DFT-LDA predicts that Fe5Ga (C2/m) (+2.4% uniaxial strain along [010]) has an electronic density of states near the Fermi level (within about 0.2 eV) of 0.614 states/eV per atom, an electron spin polarization in an energy window around E$_F$ of 0.76 % and a largest local magnetic moment (spin contribution) of 2.325 μ_B. DFT-LDA gives Sn$_3$GeSi$_2$ (Imm2) a V/N of 26.2 Å³ per atom. GGA-PBEsol gives Cu$_2$MnGeS$_4$ (I$\bar{4}$) a polycrystalline transverse sound velocity of 2.579 km/s and a θ$_D$^el of 327.0 K. PBEsol+SOC predicts that PtPdRu₂O₈ (Immm, orthorhombic) has an electronic density of states near the Fermi level (within about 0.4 eV) of 0.590 states/eV per atom. AM05 predicts that RbLaIn$_2$Br$_6$ (R3) (remark: doubtful: it includes the strain energy of another functional's geometry) has a formation energy from the elements of -1.44 eV per atom. r²SCAN+D3(BJ)-ATM gives KInC$_2$O$_6$ (R$\bar{3}$) a minimum optical phonon frequency ω$_{min}$ at the Γ point (imaginary modes negative) of 107.5 cm-1, a direction-averaged optical dielectric constant of 2.623, an isotropically averaged refractive index n(λ → ∞) of 1.620 and an optical birefringence (extraordinary minus ordinary) of -0.221. WC gives MgIn$_2$Te$_4$ (I4/m) an electron band mass of 0.26 m_e. r2SCAN meta-GGA gives Au (Fm-3m) (+0.75% uniaxial strain along [111]) (remark: doubtful: the k-mesh, or the interpolation on it, may be too coarse) a strain-induced change in total energy of -0.241 meV/atom and a uniaxial tensile stress (negative in compression) of -0.081 GPa. DFT-LDA gives ZnCd$_2$STe$_2$ (I$\bar{4}$m2) a V/N of 27.5 Å³ per atom. r2SCAN meta-GGA predicts that stannite CZGS has a computed bandgap energy of 0.77 eV. Experiment gives it a band gap of 2.25 eV (stannite, 300 K, direct). GGA-PBEsol gives NbCu$_2$Al (P6$_3$/mmc) a formation energy from the elements of -0.11 eV per atom. DFT-LDA gives hexagonal Li$_3$P a computed bandgap energy of 0.53 eV. MS1 gives RhCu (I4$_1$/amd) a computed bandgap energy of 0.00 eV. AM05 gives SnSi$_2$Ge$_3$ (P3m1) a computed bandgap energy of 0.00 eV. r²SCAN+D3(BJ) predicts that InSb$_3$Se$_2$Te$_4$ (R3m) (using the BiSb$_3$Se$_2$Te$_4$ cell parameters) has a minimum optical phonon frequency ω$_{min}$ at the Γ point (imaginary modes negative) of 12.60 cm-1. mBEEF predicts that ordered Ta$_{0.5}$Nb$_{1.5}$CSb (P3m1) has an electronic density of states near the Fermi level (within about 0.2 eV) of 0.522 states/eV per atom. GGA-PBEsol predicts that BaTeS$_2$ (P4mm) has a V/N of 27.2 Å³ per atom. r2SCAN meta-GGA predicts that ordered Sn$_{0.125}$Si$_{0.875}$ (Amm2) has a minimum optical phonon frequency ω$_{min}$ at the Γ point (imaginary modes negative) of 67.30 cm-1, an average κ$_L$ at 300 K of 50.28 W/mK and a direction-averaged lattice contribution to the thermal conductivity at 300 K with every element isotopically pure of 55.80 W/mK. r²SCAN-L predicts that LuRh$_2$PtB (P4/mmm) has a V/N of 14.9 Å³ per atom. DFT-LDA predicts that ordered NiGa$_{0.5}$Al$_{0.5}$ (P4/mmm) has an electronic density of states near the Fermi level (within about 0.2 eV) of 0.423 states/eV per atom and a mean Fermi velocity ⟨v$_F$⟩ of 7.031 10⁵ m/s. MACE-MPA-0 (machine-learned potential) gives ordered SnS$_{0.2}$Se$_{0.4}$Te$_{0.4}$ (R3m) (remark: without LO-TO splitting) a highest phonon wavenumber at q = 0 (without LO–TO splitting) of 187 cm-1. HSE12s predicts that SiPb (Ibam) (using the SiSn cell parameters) has a computed bandgap energy of 0.00 eV. PBEsol+D3(BJ) gives Cd2HgSSe2 (P3m1) a bulk modulus K of 59 GPa. r2SCAN meta-GGA predicts that LiFe$_2$IO$_6$ (R3) (using the LiNi$_2$IO$_6$ cell parameters) has a minimum optical phonon frequency ω$_{min}$ at the Γ point (imaginary modes negative) of 145.3 cm-1. r2SCAN meta-GGA predicts that LiCo2Ge (Fm-3m) has an electronic density of states near the Fermi level (within about 0.2 eV) of 0.406 states/eV per atom, a mean Fermi velocity ⟨v$_F$⟩ of 5.179 10⁵ m/s, an isotropically averaged Drude plasma energy of 5.359 eV and an orientation-averaged ρλ product of 9.624 10⁻¹⁶ Ω m². r2SCAN meta-GGA predicts that Si2Ge3 (R-3m) has a ρ of 4.201 g/cm3, an average nearest-neighbor distance ⟨d$_{NN}$⟩ of 2.395 Å, a lattice parameter a of 3.943 Å, a lattice constant c of 48.27 Å and a mean Si-site bond distance (CN = 4) of 2.392 Å. r2SCAN meta-GGA predicts that Ru (+1% [1$\bar{1}$00] uniaxial strain) has a V/N of 13.6 Å³ per atom. Measurements on unstrained Ru (P63/mmc) find a volume of 13.55 Å³/atom (diffraction). PET-OMat-S (machine-learned potential) predicts that Al4PBiSb2 (P-4m2) has a bulk modulus K of 51 GPa. HSE06 hybrid DFT predicts that Hg$_2$ZnSeTe$_2$ (Imm2) (-1.2% [100] uniaxial strain) has a computed bandgap energy of 0.31 eV. LDA (VWN) gives SrMgBr$_2$ (R$\bar{3}$m) a computed smallest direct gap of 1.203 eV. OFR2 gives Cs$_2$Cd$_2$OSe$_2$ (C2/m) a formation energy from the elements of -1.11 eV per atom. optB88-vdW predicts that Pb$_3$MgS$_3$Se (R3m) has a formation energy from the elements of -0.88 eV per atom.